First-principles data

We ran PET-OMat-S (machine-learned potential) on Ga10AlInSb8As4 (P1) and found that its modulus of rigidity (Hill average) is 29.29 GPa, its aggregate Young's modulus Y (VRH) is 72.78 GPa, its Γ-point frequency of the computational cell's topmost phonon branch is 326.6 1/cm, its enthalpy of mixing ΔH$_{mix}$ from the Cm end members Ga$_{5}$AlSb$_{4}$As$_{2}$ and Ga$_{5}$InSb$_{4}$As$_{2}$ is -0.116 meV per atom, its ν$_{H}$ is 0.243 and its calculated Vickers hardness (empirical relation) is 4.422 GPa. When the V$_{2}$WRh (110) surface (P4/mmm) (4.3 Å film) is calculated with DFT (PBEsol), the surface energy γ is 2.7 J/m2. When the SrAgCu$_{2}$ (11$\bar{2}$0) surface (R3m) (4.3 Å film) is calculated with DFT-LDA (remark: doubtful), the electron work function is 3.6 eV. When Co at the Rh position in RhCu$_{2}$ (P$\bar{3}$m1) (1 in 9) is calculated with PBEsol+SOC, the DOS within ~0.4 eV of E$_{F}$ is 0.778 states/eV per atom, the total magnetic moment per cell is 2.658 μB, the maximum spin magnetic moment on a single atom is 1.552 μB and the maximum on-site orbital magnetic moment (absolute value) is 0.067 μB. When Cd at the Pd position (next to 6 Al and 7 Pd) in Pd$_{5}$Al$_{3}$ (Pbam) (5% Cd) is calculated with DFT (PBEsol), the DOS within ~0.4 eV of E$_{F}$ is 0.346 states/eV per atom. We ran HSE06 hybrid DFT on MgBe$_{3}$C$_{4}$N$_{8}$ (I222) and found that its theoretical electronic band gap is 5.1 eV. We ran HSE06 hybrid DFT on a neutral Al antisite on the Zr site (site 2 of 2) in Zr$_{4}$AlC$_{2}$Sb (P$\bar{6}$m2) (32-atom cell) and found that its DOS within ~0.4 eV of E$_{F}$ is 0.343 states/eV per atom. We ran r2SCAN meta-GGA on the Mg$_{2}$Cu (010) surface (Fddd) (4.5 Å film) and found that its DOS within ~0.2 eV of E$_{F}$ is 0.484 states/eV per atom. When the GaAsO$_{4}$ (110) surface (C222$_{1}$) (5.0 Å film) is calculated with DFT-LDA, the theoretical electronic band gap is 3.6 eV. We ran HSE06 hybrid DFT on B at the C position (site 2 of 2) in Zr$_{5}$C$_{3}$Sn$_{2}$ (C2/m) (1 in 9) and found that its DOS within ~0.4 eV of E$_{F}$ is 0.241 states/eV per atom. We ran MACE-MPA-0 (machine-learned potential) on Au$_{3}$Cu$_{2}$ (I4/mmm) and found that its formation energy is 0.0 eV per atom. When a neutral Cu antisite on the Y site (18-fold site) in Y$_{2}$Pt$_{5}$Cu$_{5}$ (Pmmm) (24-atom cell, from the pure elements) is calculated with r2SCAN meta-GGA, the E$_{f}$ is 4.6 eV. We ran DFT (PBEsol) on BaSrNb4O12 (P2/m) (remark: doubtful) and found that its reciprocal of the direction-averaged inverse hole effective mass is 1.726 m_e. We ran DFT (PBEsol) on Hg$_{2}$B$_{23}$P$_{10}$As$_{10}$Sb$_{5}$ (P1) (close pair) and found that its defect pairing energy (negative when pairing is favourable) is -1.746 eV. When the MgY$_{2}$CoO$_{6}$ (11$\bar{2}$0) surface (R$\bar{3}$) (10.8 Å film) is calculated with r2SCAN+rVV10, the maximum spin magnetic moment on a single atom is 2.121 μB. We ran HSE12s on CaMg$_{2}$Cu$_{2}$ (P$\bar{1}$) and found that its volume is 22 Å3/atom. When a neutral S vacancy in Zr4C2SbS (P-6m2) (32-atom cell) is calculated with r2SCAN meta-GGA, the average nearest-neighbor outward relaxation at the defect site is 0.004 Å and the largest displacement magnitude among host-lattice atoms is 0.034 Å. When the (100) surface of Mg2Cd3Te5 (C2) (20.4 Å film) is calculated with HSE03, the theoretical electronic band gap is 1.5 eV. Experiment gives Cd0.6Mg0.4Te (alloy, F-43m) a band gap of 2.35 eV (film, 5 K). When Al at the Ge position (10-fold site) in LaGe$_{5}$ (Immm) (1 in 20) is calculated with DFT (PBEsol), the DOS within ~0.4 eV of E$_{F}$ is 0.422 states/eV per atom. We ran HSE06 hybrid DFT on ZnIn4P4S (R3m) and found that its theoretical electronic band gap is 1.4 eV. When Bi$_{4}$Sb$_{2}$Se$_{9}$ (P$\bar{1}$) is calculated with HSE06+D3, the enthalpy of mixing ΔH$_{mix}$ from the R$\bar{3}$m end members Bi$_{2}$Se$_{3}$ and Sb$_{2}$Se$_{3}$ is -3.783 meV per atom. When Ba2IrO3 (Immm) is calculated with r2SCAN+rVV10, the theoretical electronic band gap is 0.0 eV. We ran DFT-LDA on Ni at the Mn position in MnRh$_{2}$S$_{4}$ (I4$_{1}$/amd) (1 in 4) and found that its total magnetic moment per cell is 3 μB and its maximum spin magnetic moment on a single atom is 4.048 μB. When the Ni$_{3}$Te$_{2}$Se$_{4}$ (110) surface (C2/m) (10.8 Å film) is calculated with DFT (PBEsol), the surface energy γ is 0.9 J/m2.